Computed values

We ran DFT (r2SCAN) on CsRh<sub>10</sub>Al<sub>8</sub>Te<sub>2</sub> (#139) and found that its net spin moment is 0.00 μ_B/atom.
We ran hybrid DFT (HSE06) on Li<sub>2</sub>Ca<sub>9</sub>PbNi<sub>4</sub>Si<sub>8</sub>O<sub>32</sub> (#1) and found that its theoretical electronic band gap is 2.65 eV.
We ran DFT (r2SCAN) on boron oxide (B<sub>2</sub>O<sub>3</sub>) (#7) and found that its net spin moment is 0.00 μ_B/atom.
When Sr<sub>7</sub>Cu<sub>16</sub>ZnO<sub>24</sub> (#6) is calculated with r2SCAN+U, the volume per atom is 13.0 Å³/atom.
When Ta<sub>3</sub>P (#121) is calculated with r2SCAN+rVV10, the volume per atom is 16.1 Å³/atom. Measurements on Ta3P (P42/n) find a volume of 16.15 Å³/atom (diffraction).
We ran DFT (r2SCAN) on Ca<sub>3</sub>N<sub>26</sub> (#2) and found that its crystal density is 1.52 g/cm³, its energy above the convex hull of competing phases is 48 meV/atom, its cohesive energy of the solid is 4.67 eV/atom and its density of states at the Fermi energy is 0.41 per eV per atom.
We ran DFT (PBEsol) on Li<sub>2</sub>NiGa (#216) and found that its net spin moment is 0.00 μ_B/atom.
We ran DFT (r2SCAN) on Mg5Hg3 (P63/mcm) and found that its shear modulus is 24 GPa and its Young's modulus of elasticity is 61 GPa.
We ran DFT (PBEsol) on BaZr<sub>2</sub>Ru<sub>3</sub> (#123) and found that its crystal density is 9.06 g/cm³, its energy above the convex hull of competing phases is 259 meV/atom and its density of states at the Fermi energy is 0.59 per eV per atom.
When Rb<sub>2</sub>CaCdF<sub>6</sub> (#127) is calculated with DFT (r2SCAN), the electronic contribution to the dielectric constant from r2SCAN is 2.19.
When MgGaAsS (R3m) is calculated with hybrid DFT (HSE06), the theoretical minimum direct band gap is 2.02 eV and the theoretical E<sub>g</sub>^SOC is 1.91 eV.
When Co<sub>2</sub>GeSi<sub>3</sub> (#166) is calculated with DFT (r2SCAN), the bulk modulus is 176 GPa.
When Li<sub>18</sub>Cd<sub>11</sub>Sn<sub>9</sub>SbHS<sub>39</sub> (#1) is calculated with hybrid DFT (HSE06), the theoretical E<sub>g</sub>^SOC is 2.64 eV.
We ran an estimate of Ce³⁺'s light (r2SCAN+U ΔSCF and a learned potential's force constants) on Cs4Na2Gd2H3F9 (Pm-3m) and found that its predicted Stokes shift ΔS of the Ce³⁺ activator is 0.22 eV and its estimated PL linewidth of each Ce(III) doublet component at T = 300 K is 303 meV.
When Re<sub>25</sub>Ga<sub>4</sub> (#217) is calculated with DFT (r2SCAN), the heat of formation is 0.04 eV/atom.
We ran DFT (r2SCAN) on the neutral Vac<sub>S</sub> defect in KLu<sub>2</sub>CuS<sub>4</sub> (#63) and found that its change in net magnetic moment per vacancy is 0.00 μ_B.
We ran a hydrogen-like model (on r2SCAN+rVV10's band mass) on the H<sub>i</sub> defect in PtGeSe (#29) (remark: a hydrogen-like estimate) and found that its donor energy level below the bottom of the conduction band is 0.00 eV and its min(E<sub>T</sub> − E<sub>V</sub>, E<sub>C</sub> − E<sub>T</sub>) for the deepest defect level is 0.00 eV.
We ran DFT (r2SCAN) on Cr<sub>4</sub>O<sub>3</sub>(AsO<sub>4</sub>)<sub>2</sub> (#2) and found that its bulk modulus is 148 GPa.
When a (0001)-oriented surface of RbNi<sub>2</sub>GeO<sub>3</sub>(AsO<sub>4</sub>) (#148) is calculated with r2SCAN+U+rVV10, the ionization potential is 4.08 eV.
We ran DFT (PBEsol) on Ti<sub>2</sub>GaAl<sub>4</sub>Si (#65) and found that its heat of formation is -0.45 eV/atom.
We ran r2SCAN+U on BaLa<sub>2</sub>O<sub>4</sub> (#166) and found that its volume per atom is 17.8 Å³/atom.
We ran DFT (r2SCAN) on a (010)-oriented surface of Nb<sub>7</sub>As<sub>2</sub>S<sub>14</sub> (#4) (remark: on the second side of (010), nearest to As and S) and found that its r2SCAN activation energy for H<sub>2</sub> dissociation from the gas phase is 0.84 eV and its transition-state energy E<sub>TS</sub> for dissociative adsorption of H<sub>2</sub> (r²SCAN) is 0.84 eV.
We ran hybrid DFT (HSE06) on wurtz-stannite Li<sub>2</sub>CdSnS<sub>4</sub> and found that its theoretical minimum direct band gap is 3.06 eV and its theoretical E<sub>g</sub>^SOC is 3.04 eV. In the lab, Li2CdSnS4 (Pmn21) shows a band gap of 3.26 eV (powder, diffuse reflectance).
When the neutral Vac<sub>N</sub> defect in SrLa<sub>3</sub>W<sub>3</sub>ReN<sub>12</sub> (#146) (nitrogen-rich environment) is calculated with DFT (r2SCAN), the ΔE<sub>f</sub> is 0.65 eV.
We ran r2SCAN+rVV10 on Zn<sub>3</sub>GeTe<sub>5</sub> (#1) and found that its crystal density is 5.68 g/cm³, its energy above the convex hull of competing phases is 31 meV/atom and its cohesive energy of the solid is 2.74 eV/atom.
When La3NdSi4O5N6 (P213) is calculated with DFT (r2SCAN), the bulk modulus is 129 GPa.
We ran a learned potential, on a structure that the potential relaxed and DFT didn't on Er<sub>3</sub>Zn<sub>4</sub>Si<sub>4</sub> (#187) and found that its mean atomic volume of the structure optimised with a machine-learned potential and not with DFT is 18.74 Å³/atom, its MLFF formation energy E<sub>form</sub> of the MLFF-optimised structure without DFT re-optimisation is -0.448 eV/atom and its MLIP energy above competing phases (MLIP-relaxed structure, no DFT relaxation) is 65 meV/atom.
When Mg<sub>7</sub>Cd<sub>3</sub>O<sub>10</sub> (#123) is calculated with DFT (r2SCAN), the volume per atom is 10.7 Å³/atom.
We ran DFT (r2SCAN) on CsSc<sub>4</sub>FeOsTe<sub>2</sub> (#65) (remark: the magnetic order is undecided) and found that its maximum on-site magnetic moment is 1.60 μ_B, its μ<sub>0M</sub> is 0.00 T, its magnitude of the spin polarization at the Fermi level is 0.00 % and its FM stabilisation energy against the most favourable competing order is -1 meV per magnetic atom.
We ran DFT (r2SCAN) on the (110) surface of LaNi4Rh (Cmmm) and found that its γ<sub>surf</sub> is 1.87 J m-2.
We ran DFT (r2SCAN) on PtGeAs (P213) and found that its volume per atom is 18.4 Å³/atom.
When Ca<sub>3</sub>CdZnAs<sub>2</sub>Se<sub>2</sub> (#160) is calculated with r2SCAN+rVV10, the net spin moment is 0.00 μ_B/atom.